Task: estimate the DFT-PBEsol result for CuPdSrGe2 (I-4m2).
Answer: formation energy -0.6 eV/atom

Task: estimate the BEEF-vdW result for Ti2SiAsTe2 (P-4m2).
Answer: formation energy -0.6 eV/atom

Task: estimate the TM result for Al3In3P5Sb (P3m1) (remark: doubtful: it includes the strain energy of another functional's geometry).
Answer: formation energy -0.2 eV/atom

Task: estimate the MACE-MPA-0 (machine-learned potential) result for Mn3Pt4In (I4/mmm) (remark: not the ground state).
Answer: formation energy -0.4 eV/atom

Q: What does DFT-PBEsol give for Mg2GeO4 (I-42d)?
A: The formation energy is -2.4 eV/atom.

Q: What does vdW-DF2 give for AgPd2RhMg4 (R-3m) (remark: doubtful: it includes the strain energy of another functional's geometry)?
A: The formation energy is -0.6 eV/atom.

Q: What does SCAN give for AlCuAgSc (F-43m)?
A: The formation energy is -0.4 eV/atom.

Task: estimate the AM05 result for TaZrHfO6 (Cmmm) (remark: doubtful: it includes the strain energy of another functional's geometry).
Answer: formation energy -3.2 eV/atom

Q: What does DFT-PBEsol give for MnAgCuCa2O2S2 (I-4m2)?
A: The formation energy is -1.5 eV/atom.

Q: What does DFT (r2SCAN) give for Mg2HgZnS4 (Cm)?
A: The formation energy is -1.1 eV/atom.

Task: estimate the PET-MAD-S 1.6 (machine-learned potential) result for HfPo (Fm-3m).
Answer: formation energy 0.3 eV/atom

Task: estimate the r2SCAN+rVV10 result for C8H7ClO2Ru (P-1).
Answer: formation energy -0.3 eV/atom

Q: What does DFT (r2SCAN) give for KTmO2 (R-3m)?
A: The formation energy is -2.9 eV/atom.

Q: What does DFT (r2SCAN) give for Be5Cd2S7 (R3m)?
A: The formation energy is -1.0 eV/atom.

Q: What does DFT-PBEsol give for Fe2VGe (I4/mmm)?
A: The formation energy is -0.3 eV/atom.

Task: estimate the DFT (r2SCAN) result for TaGeNi12Ga2 (I4/mmm).
Answer: formation energy -0.3 eV/atom

Q: What does DFT (r2SCAN) give for Ni2Cu4Pt (P-1)?
A: The formation energy is 0.0 eV/atom.

Task: estimate the DFT (r2SCAN) result for Mg6NAsBi2 (Fm-3m).
Answer: formation energy -0.6 eV/atom

Task: estimate the rSCAN result for B2 LaSb (remark: doubtful: it includes the strain energy of another functional's geometry).
Answer: formation energy -1.2 eV/atom
In experiments on LaSb (Fm-3m), the formation enthalpy is -261.1 kJ/mol (300 K, direct-reaction isoperibol calorimetry).

Task: estimate the hybrid DFT (HSE06) result for Ag4Hg (Immm).
Answer: formation energy 0.0 eV/atom

Task: estimate the DFT (LDA) result for Al5As4Sb (Imm2).
Answer: formation energy -0.4 eV/atom

Task: estimate the MACE-MPA-0 (machine-learned potential) result for Ga4CoRhSc2 (Amm2).
Answer: formation energy -0.7 eV/atom

Task: estimate the DFT (LDA) result for Cu2SnSiP4 (Aem2) (remark: doubtful: it includes the strain energy of another functional's geometry).
Answer: formation energy 0.0 eV/atom

Q: What does LAK give for hexagonal Al4SiC4 (remark: doubtful: it includes the strain energy of another functional's geometry)?
A: The formation energy is -0.2 eV/atom.